Calculated properties

K4CuCrS4 (space group I222)
functional: DFT (PBEsol)
formation energy: -0.90 eV/atom

Mg3Pd3As4 (space group P-43m), +1.6% uniaxial strain parallel to [111]
functional: MACE-MPA-0 (machine-learned potential)
energy relative to the unstrained cell: -0.882 meV/atom
uniaxial stress, positive in tension: -0.701 GPa

ordered Zr0.5Ti0.5O2 (space group Pmn2_1), ε_biax = +1% in the (001) plane
functional: DFT-LDA
electron effective mass: 0.92 m_e

Sc2O2S (space group I4/mmm)
functional: DFT (PBEsol)
remark: without LO-TO splitting
highest zone-center phonon: 626 cm-1

Ag2V3S6Te (space group P-62m)
functional: vdW-DF
computed band gap: 0.00 eV

RuCo3 (space group Pm-3m)
functional: DFT (PBE)
elastic Debye temperature: 506.0 K

ZB InAs, ε_biax = -4.5% in the (001) plane
functional: DFT (PBEsol)
remark: without LO-TO splitting
highest zone-center phonon: 225 cm-1
experiment: unstrained InAs (F-43m): highest zone-centre phonon = 216.3 cm⁻¹ (Raman line scan)

InGaAlP3 (space group P3m1)
functional: DFT (PBEsol)
hole mass (harmonic mean over directions): 0.236 m_e
shear modulus (Hill average): 42.02 GPa
Young's modulus (Hill average): 106.9 GPa
elastic constant C11: 139.9 GPa
elastic constant C12: 48.83 GPa